Computed values

vdW-DF2 predicts that NiCoIr2Cr2 [Pm] has a V/N of 13.1 Å3/atom.
PET-MAD-S 1.6+D3(BJ) (machine-learned potential) gives Ga4Al4Se7S [P3m1] a V/N of 24.2 Å3/atom.
r²SCAN gives Ta2V4FeIr [Pm] (+1% uniaxial strain along [010]) a V/N of 14.3 Å3/atom.
Tersoff (force field) predicts that SiGe [P-4m2] (+0.5% biaxial strain in the (100) plane) has a V/N of 21.4 Å3/atom.
r2SCAN+D4 gives C6H6In2Br2Se4 [P-1] (at 1 GPa) a V/N of 17.2 Å3/atom.
HSE gives Al2Ga5Sb7 [I-4m2] (-2.4% uniaxial strain along [001]) a V/N of 28.8 Å3/atom.
LDA gives In3AuAs2Se2 [P-4m2] a V/N of 27.4 Å3/atom.
r2SCAN+D3(BJ) gives Ti4GeSe10 [P-3m1] a V/N of 22.0 Å3/atom.
rVV10 predicts that Cr2OSBr2 [Pmmn] (at 0.5 GPa) has a V/N of 20.2 Å3/atom.
LDA predicts that TlSe-type GaInSe2 [I4/mcm] has a V/N of 23.6 Å3/atom.
rVV10 gives PbSn3 [I-42d] a V/N of 30.9 Å3/atom.
rSCAN gives AgYBa2O4 [P4/mmm] (at 10 GPa) a V/N of 18.2 Å3/atom.
PBEsol+D3 predicts that Cu2SrS2 [I4/mmm] has a V/N of 16.8 Å3/atom.
HSE predicts that CuLi2Sr [Cmcm] has a V/N of 25.1 Å3/atom.
WC predicts that monoclinic barium bismuth oxide [C2/m] (-3% uniaxial strain along [001]) has a V/N of 16.7 Å3/atom. In the lab, unstrained BaBiO3 (C2/m) shows a volume of 16.35 Å³/atom (diffraction).
LDA predicts that RuTa2Ge2 [P4/mbm] has a V/N of 15.6 Å3/atom.